Calculated properties

| crystal | space group | method | volume [Å³/atom] | lab value |
|---|---|---|---|---|
| SnGe2 | C2/m | MACE-MPA-0 (machine-learned potential) | 27.0 | - |
| zircon-type CeSiO4 | - | HSE06 | 12.5 | volume 12.49 Å³/atom (diffraction) |
| ordered Ba0.5Sr0.5TaIr | P4mm | PBEsol | 25.8 | - |
| NiAs-type MgTe | P6_3/mmc | r2SCAN | 26.3 | MgTe (P63mc): volume 33.00 Å³/atom (diffraction) |
| Ga2TeS | P-3m1 | HSE06+D3 | 26.0 | - |
| ordered BeZn0.5Cd0.5Si2P4 | C2 | r2SCAN | 18.5 | - |
| ordered In0.5GaAl0.5Se3 | C2/c | r2SCAN | 24.0 | - |
| Ni4Al | Imma | PBEsol | 10.9 | - |
| ScInCrWO8 | P3m1 | HSE06 | 17.9 | - |
| BaSr5ZrO8 | Immm | r2SCAN | 18.1 | - |
| ordered FrZn0.5Cd0.5Sb | Amm2 | PBEsol | 38.5 | - |
| Ge | I4/mmm | r2SCAN | 18.6 | Ge (Fd-3m): volume 22.64 Å³/atom (298 K, diffraction) |
| InBiO4 | Cmmm | r2SCAN+D3(BJ)-ATM | 13.3 | - |
| ordered YAgTe1.5Se0.5 | P-3m1 | MACE-MPA-0 (machine-learned potential) | 28.1 | - |
| Ag2CdSiSSe3 | Cm | PET-OMat-S (machine-learned potential) | 25.5 | - |
| Heusler ZrNi2Ga | - | BEEF-vdW | 14.4 | volume 14.21 Å³/atom (diffraction) |
| Ca2MgIn6 | P-3m1 | PET-OMat-S (machine-learned potential) | 27.3 | - |
| ZrIr6Al5 | Cmmm | r2SCAN | 14.3 | - |
| CsCrSe2 | R3m | PBEsol | 25.2 | - |
| InGa4N4Sb | Imm2 | PBEsol | 14.6 | - |
| Ti2CrIr | Fm-3m | PBEsol | 13.9 | - |
| SnPtTeS3 | P1 | rev-vdW-DF2 | 23.0 | - |
| CoSbTe | P2_1/c | PBEsol | 20.3 | - |
| Y2Ge3N4O3 | P-421m | MACE-MPA-0 (machine-learned potential) | 13.4 | - |